Computed values

Compound	Space group	System	Method	Remark	Result	observed
wurtzite-derived MoN<sub>4</sub>Zn<sub>3</sub>	-	substitutional sulfur on the nitrogen site (site 2 of 3), 1 in 16	GGA-PBEsol	-	computed widest band gap in the vicinity of the Fermi level 1.712 eV; computed energy gap between occupied and unoccupied states 0.000 eV	-
monoclinic ordered Sr<sub>4</sub>Te<sub>0.5</sub>Se<sub>2.5</sub>	C2/m	-	r2SCAN meta-GGA	-	density ρ 4.038 g/cm^3; mean NN distance 3.141 Å; length of lattice vector a 29.37 Å; unit-cell edge length b 4.456 Å; cell length c 7.717 Å; β (conventional cell) 95.04 degrees	-
tetragonal GaGeMn	I4/mmm	(100) surface, 7.8 Å film	GGA-PBEsol	doubtful	spin polarization near the Fermi level -2.84 %	-
rhombohedral ordered ScTe<sub>0.5</sub>S<sub>0.5</sub>	R3m	(11-20) surface, 5.6 Å film	GGA-PBEsol	-	DOS within ~0.2 eV of E<sub>F</sub> 0.701 states/eV per atom	-
rhombohedral BiO<sub>3</sub>Sr	R-3	-	DFT-LDA	doubtful: it includes the strain energy of another functional's geometry	heat of formation -2.13 eV per atom	-
YSc4	I4/m	(110) surface, 5.2 Å film	GGA-PBEsol	-	DOS within ~0.2 eV of E<sub>F</sub> 2.551 states/eV per atom	-
monoclinic F<sub>8</sub>NiPd<sub>2</sub>	C2/m	(100) surface, 8.9 Å film	r2SCAN meta-GGA	not the ground state	DOS within ~0.2 eV of E<sub>F</sub> 0.276 states/eV per atom; maximum spin magnetic moment on a single atom 1.114 Bohr magnetons	-
AlLiCs2Cl6	P-3m1, #164	Sn replacing Al (SnAl), 16.7% Sn doping	r2SCAN50	-	computed energy gap between occupied and unoccupied states 3.538 eV; cell spin magnetic moment 1 Bohr magnetons; maximum spin magnetic moment on a single atom 0.339 Bohr magnetons	-
rhombohedral Cr<sub>4</sub>V<sub>3</sub>	R-3	substitutional manganese on the chromium site (next to 8 Cr), 1 in 16	HSE06 hybrid DFT	-	substitution energy E<sub>sub</sub> 0.50 eV	-
trigonal AlCo<sub>3</sub>Mn<sub>5</sub>Nb<sub>3</sub>	P3m1	neutral manganese vacancy (next to 3 Co, 3 Mn and 6 Nb), 36-atom cell	r2SCAN meta-GGA	doubtful	average outward displacement of the defect's nearest neighbors -0.042 Å; maximum atomic displacement in the host lattice 0.112 Å	-
monoclinic Cd<sub>4</sub>Pt<sub>2</sub>Y<sub>3</sub>	C2/m	-	PET-OMAD-S (machine-learned potential)	-	isotropic shear modulus μ (Hill approximation) 28.36 GPa; isotropic Young's modulus in the Voigt–Reuss–Hill (VRH) scheme 75.54 GPa; maximum phonon frequency at Γ (simulation cell) 199.8 cm^-1; Hill-averaged Poisson ratio 0.332; v<sub>L</sub> (polycrystal) 3.492 km/s; transverse sound velocity v<sub>t</sub> of the polycrystalline aggregate 1.753 km/s	-
Cd2Zn3SSe4	C2	(100) surface, 18.2 Å film	r2SCAN+D4	-	computed direct gap E<sub>g</sub>,dir 1.180 eV	-
trigonal MoNb<sub>2</sub>Se<sub>2</sub>Te<sub>4</sub>	P3m1	substitutional antimony on the tellurium site (site 3 of 4), 1 in 16	r2SCAN+SOC	doubtful: the cells may differ in a second way, such as a distortion that only some of them made, so their differences needn't come from the stated change	DOS within ~0.4 eV of E<sub>F</sub> 0.566 states/eV per atom	-
orthorhombic SrCO<sub>3</sub> (strontium carbonate)	Ama2	(110) surface, 8.0 Å film	DFT-LDA	doubtful: it includes the strain energy of another functional's geometry	surface energy γ 0.59 J m-2	-
orthorhombic Pb<sub>2</sub>SiO<sub>4</sub> (lead orthosilicate)	Pnma	-	r2SCAN meta-GGA	-	atomic volume 15.4 Å³/atom	Pb2SiO4 (C2): volume = 16.01 Å³/atom (diffraction)
rhombohedral C<sub>2</sub>F<sub>6</sub>MgO<sub>6</sub>S<sub>2</sub>	R-3	nanosheet, 1 layer	SevenNet-l3i5+D3(BJ) (machine-learned potential)	-	heat of formation -1.69 eV per atom	-
rhombohedral MgZrO<sub>3</sub> (magnesium zirconate)	R-3	-	rigid-ion Morse (force field)	-	atomic volume 12.0 Å³/atom	-
tetragonal AlAuTa<sub>2</sub>	P4/mmm	substitutional indium on the aluminum site, 1 in 8	r2SCAN meta-GGA	-	DOS within ~0.4 eV of E<sub>F</sub> 0.529 states/eV per atom	-
hexagonal BrHSSr	P6<sub>3</sub>mc	(11-20) surface, 9.3 Å film	GGA-PBEsol	-	E<sub>vac</sub> − E<sub>CBM</sub> 2.49 eV	-
monoclinic Cu<sub>8</sub>Li<sub>5</sub>Zn	C2/m	-	PET-MAD-S 1.6 (machine-learned potential)	-	heat of formation -0.04 eV per atom	-
CuPt-type AgPd	-	-	r2SCAN meta-GGA	-	DOS within ~0.4 eV of E<sub>F</sub> 0.436 states/eV per atom	-
Ag2GeS2Se	Cmc21	-	N12	-	CBM effective mass 0.13 m_e	-
Ir<sub>4</sub>Zn<sub>5</sub>	-	(110)-oriented slab, about 11 Å thick ({100} on the underlying cubic axes), with Ga for the outermost Zn	HSE06 hybrid DFT	-	work function Φ 4.99 eV	-
rhombohedral Cr<sub>2</sub>NiO<sub>6</sub>Ti	R3	substitutional bismuth on the titanium site, 1 in 4	r2SCAN+rVV10	-	substitution energy E<sub>sub</sub> 7.61 eV	-